{"formula": "tetragonal C3 Ta2 W1", "sg": "I4/mmm", "xc": "PBE", "volume [Å³ per atom]": 11}
{"formula": "trigonal As2 B3 N6 Y1", "sg": "P3m1", "case": "at 8 gigapascals", "xc": "GFN1-xTB (tight binding)", "remark": "doubtful: it relaxed to a cell whose proportions differ from the given one's by over 8%", "volume [Å³ per atom]": 10}
{"formula": "L12 Co3Pt", "case": "at 10 gigapascals", "xc": "EAM (force field)", "volume [Å³ per atom]": 11}
{"formula": "hexagonal Co1 Nb3 S6", "sg": "P6322", "case": "ε_biax = +3% in the (0001) plane", "xc": "SevenNet-0 (machine-learned potential)", "volume [Å³ per atom]": 18}
{"formula": "Si2GeN4", "sg": "P21/m", "case": "-2% uniaxial strain along [010]", "xc": "PET-OMAD-S+D3(BJ) (machine-learned potential)", "volume [Å³ per atom]": 11}
{"formula": "orthorhombic ZnSiN2", "sg": "Pna21", "case": "uniaxial strain ∥ [100]: -1.5%", "xc": "MACE-MPA-0+D3(BJ) (machine-learned potential)", "volume [Å³ per atom]": 10}
{"formula": "PbSnI6", "sg": "R3", "case": "-1.6% uniaxial strain along [11-20]", "xc": "MACE-MPA-0+D3(BJ) (machine-learned potential)", "volume [Å³ per atom]": 41}
{"formula": "tetragonal O3 Pb1 Zr1", "sg": "I4/m", "measured": "O3 Pb1 Zr1 (Pbam): volume 14.25 Å³/atom (300 K, diffraction)", "xc": "MACE-MPA-0 (machine-learned potential)", "volume [Å³ per atom]": 18}
{"formula": "trigonal La1 Li1 O9 Sr1 Ti3", "sg": "P3m1", "xc": "PBE", "volume [Å³ per atom]": 12}
{"formula": "thortveitite-type Cd2As2O7", "measured": "volume 13.55 Å³/atom (293 K, diffraction)", "xc": "PBEsol", "volume [Å³ per atom]": 14}
{"formula": "tetragonal As1 Li3 O4", "sg": "I4/mmm", "xc": "PBE", "volume [Å³ per atom]": 9}
{"formula": "tetragonal O2 Si1", "sg": "I-4", "case": "ε_biax = -0.75% in the (110) plane", "measured": "unstrained O2 Si1 (P3221): volume 12.54 Å³/atom (diffraction)", "xc": "non-SCC DFTB (tight binding)", "volume [Å³ per atom]": 15}
{"formula": "monoclinic Re2 Se1 Te7 W2", "sg": "Pm", "xc": "optB88-vdW", "volume [Å³ per atom]": 26}
{"formula": "cubic SrTiO3", "case": "at 4 gigapascals", "measured": "SrTiO3 (Pm-3m) at ambient pressure: volume 11.85 Å³/atom (diffraction)", "xc": "revPBE", "volume [Å³ per atom]": 12}
{"formula": "kesterite-type Cu2ZnGeTe4", "case": "ε_biax = +0.8% in the (001) plane", "xc": "LDA", "volume [Å³ per atom]": 26}
{"formula": "monoclinic Hf1 Nb3 Si4", "sg": "Pm", "xc": "PBE", "volume [Å³ per atom]": 16}